G0W0@r²SCAN run on Sc2Sr2O5 (space group Ima2, no. 46) finished: lowest direct r2SCAN+G0W0 bandgap = 5.32 eV, lowest direct bandgap relative to the fundamental bandgap (one-shot GW from r2SCAN) = 0.02 eV
G0W0@r²SCAN run on ordered CdGeAs1.5P0.5 (space group C2, no. 5) finished: lowest direct r2SCAN+G0W0 bandgap = 0.67 eV, lowest direct bandgap relative to the fundamental bandgap (one-shot GW from r2SCAN) = 0.00 eV
G0W0@r²SCAN run on LuGa(BO3)2 (space group R-3) finished: lowest direct r2SCAN+G0W0 bandgap = 8.11 eV, lowest direct bandgap relative to the fundamental bandgap (one-shot GW from r2SCAN) = 0.19 eV
G0W0@r²SCAN run on Y7ScO12 (space group C2/c) finished: lowest direct r2SCAN+G0W0 bandgap = 6.11 eV, lowest direct bandgap relative to the fundamental bandgap (one-shot GW from r2SCAN) = 0.00 eV
G0W0@r²SCAN run on pyrochlore yttrium dititanate (space group Fd-3m, no. 227) finished: lowest direct r2SCAN+G0W0 bandgap = 4.90 eV, lowest direct bandgap relative to the fundamental bandgap (one-shot GW from r2SCAN) = 0.03 eV
G0W0@r²SCAN run on GaScO3 (space group P63/mmc, no. 194) finished: lowest direct r2SCAN+G0W0 bandgap = 5.41 eV, lowest direct bandgap relative to the fundamental bandgap (one-shot GW from r2SCAN) = 0.14 eV
G0W0@r²SCAN run on Cs2SO4 (space group Pnma) finished: lowest direct r2SCAN+G0W0 bandgap = 8.67 eV, lowest direct bandgap relative to the fundamental bandgap (one-shot GW from r2SCAN) = 0.03 eV
G0W0@r²SCAN run on wurtzite-derived magnesium germanium nitride, start: r²SCAN finished: lowest direct r2SCAN+G0W0 bandgap = 4.64 eV, lowest direct bandgap relative to the fundamental bandgap (one-shot GW from r2SCAN) = 0.00 eV; vs observed: MgGeN2 (Pna21): band gap = 4.28 eV (film, optical transmittance)
G0W0@r²SCAN run on PtCd2O4 (space group Pbam, no. 55) finished: lowest direct r2SCAN+G0W0 bandgap = 1.98 eV, lowest direct bandgap relative to the fundamental bandgap (one-shot GW from r2SCAN) = 0.11 eV
G0W0@r²SCAN run on Sr3Cs2I8 (space group C2/m, no. 12) finished: lowest direct r2SCAN+G0W0 bandgap = 6.60 eV, lowest direct bandgap relative to the fundamental bandgap (one-shot GW from r2SCAN) = 0.05 eV
G0W0@r²SCAN run on wurtzite cadmium(II) telluride finished: lowest direct r2SCAN+G0W0 bandgap = 1.86 eV, lowest direct bandgap relative to the fundamental bandgap (one-shot GW from r2SCAN) = 0.00 eV; vs observed: CdTe (P63mc): band gap = 1.47 eV (film, UV-Vis absorption)
G0W0@r²SCAN run on Bi12GeO20 (space group I23) finished: lowest direct r2SCAN+G0W0 bandgap = 4.17 eV, lowest direct bandgap relative to the fundamental bandgap (one-shot GW from r2SCAN) = 0.35 eV
G0W0@r²SCAN run on Bi2Ba2O2Te3 (space group C2/m, no. 12), start: r²SCAN finished: lowest direct r2SCAN+G0W0 bandgap = 1.97 eV, lowest direct bandgap relative to the fundamental bandgap (one-shot GW from r2SCAN) = 0.05 eV
G0W0@r²SCAN run on InKTe2 (space group I4/mcm, no. 140) finished: lowest direct r2SCAN+G0W0 bandgap = 2.54 eV, lowest direct bandgap relative to the fundamental bandgap (one-shot GW from r2SCAN) = 0.23 eV
G0W0@r²SCAN run on KErSe2 (space group R-3m) (remark: 4f levels left out) finished: lowest direct r2SCAN+G0W0 bandgap = 4.53 eV, lowest direct bandgap relative to the fundamental bandgap (one-shot GW from r2SCAN) = 0.95 eV
G0W0@r²SCAN run on Ba6ZrO8 (space group Fm-3m) finished: lowest direct r2SCAN+G0W0 bandgap = 4.41 eV, lowest direct bandgap relative to the fundamental bandgap (one-shot GW from r2SCAN) = 0.00 eV
G0W0@r²SCAN run on thortveitite-type indium pyrosilicate finished: lowest direct r2SCAN+G0W0 bandgap = 5.81 eV, lowest direct bandgap relative to the fundamental bandgap (one-shot GW from r2SCAN) = 0.06 eV
G0W0@r²SCAN run on Tl3S2 (space group Pm, no. 6) finished: lowest direct r2SCAN+G0W0 bandgap = 1.05 eV, lowest direct bandgap relative to the fundamental bandgap (one-shot GW from r2SCAN) = 0.40 eV
G0W0@r²SCAN run on InAgSiS4 (space group I-4, no. 82) finished: lowest direct r2SCAN+G0W0 bandgap = 3.57 eV, lowest direct bandgap relative to the fundamental bandgap (one-shot GW from r2SCAN) = 0.34 eV
G0W0@r²SCAN run on TlSmS2 (space group R-3m) (remark: 4f levels left out) finished: lowest direct r2SCAN+G0W0 bandgap = 3.60 eV, lowest direct bandgap relative to the fundamental bandgap (one-shot GW from r2SCAN) = 0.85 eV
G0W0@r²SCAN run on ZrCa2O4 (space group Pbam, no. 55) finished: lowest direct r2SCAN+G0W0 bandgap = 6.24 eV, lowest direct bandgap relative to the fundamental bandgap (one-shot GW from r2SCAN) = 0.00 eV
G0W0@r²SCAN run on α′-gallium sesquisulfide (space group Cc, no. 9) finished: lowest direct r2SCAN+G0W0 bandgap = 3.35 eV, lowest direct bandgap relative to the fundamental bandgap (one-shot GW from r2SCAN) = 0.00 eV; vs observed: band gap = 3.05 eV (monoclinic, single crystal, 300 K, thermoreflectance)
G0W0@r²SCAN run on Nb4Sr5O15 (space group P-3c1, no. 165) finished: lowest direct r2SCAN+G0W0 bandgap = 4.90 eV, lowest direct bandgap relative to the fundamental bandgap (one-shot GW from r2SCAN) = 0.04 eV; vs observed: optical gap = 4.04 eV (at an unstated temperature, from the onset of diffuse reflectance, on a powder)
G0W0@r²SCAN run on zinc-blende GaSb (space group F-43m) finished: lowest direct r2SCAN+G0W0 bandgap = 0.92 eV, lowest direct bandgap relative to the fundamental bandgap (one-shot GW from r2SCAN) = 0.00 eV; vs observed: band gap = 0.81 eV (zincblende, 4 K)
G0W0@r²SCAN run on SnPbS2 (space group Pmc21, no. 26), start: r²SCAN finished: lowest direct r2SCAN+G0W0 bandgap = 1.75 eV, lowest direct bandgap relative to the fundamental bandgap (one-shot GW from r2SCAN) = 0.38 eV
G0W0@r²SCAN run on half-Heusler VRuSb (space group F-43m), start: r²SCAN finished: lowest direct r2SCAN+G0W0 bandgap = 1.33 eV, lowest direct bandgap relative to the fundamental bandgap (one-shot GW from r2SCAN) = 0.90 eV
G0W0@r²SCAN run on magnesium hafnate (space group R3c, no. 161), start: r²SCAN finished: lowest direct r2SCAN+G0W0 bandgap = 7.77 eV, lowest direct bandgap relative to the fundamental bandgap (one-shot GW from r2SCAN) = 0.02 eV
G0W0@r²SCAN run on YTlS2 (space group R-3m, no. 166) finished: lowest direct r2SCAN+G0W0 bandgap = 3.89 eV, lowest direct bandgap relative to the fundamental bandgap (one-shot GW from r2SCAN) = 1.34 eV
G0W0@r²SCAN run on InSiTe3 (space group P-31m, no. 162), start: r²SCAN finished: lowest direct r2SCAN+G0W0 bandgap = 1.19 eV, lowest direct bandgap relative to the fundamental bandgap (one-shot GW from r2SCAN) = 0.33 eV
G0W0@r²SCAN run on cadmium pyroantimonate (space group C2/m, no. 12) finished: lowest direct r2SCAN+G0W0 bandgap = 3.88 eV, lowest direct bandgap relative to the fundamental bandgap (one-shot GW from r2SCAN) = 0.58 eV
G0W0@r²SCAN run on CdGaSbTe (space group R3m), start: r²SCAN finished: lowest direct r2SCAN+G0W0 bandgap = 0.73 eV, lowest direct bandgap relative to the fundamental bandgap (one-shot GW from r2SCAN) = 0.00 eV
G0W0@r²SCAN run on SnGa2Te (space group I-42d, no. 122) finished: lowest direct r2SCAN+G0W0 bandgap = 0.65 eV, lowest direct bandgap relative to the fundamental bandgap (one-shot GW from r2SCAN) = 0.00 eV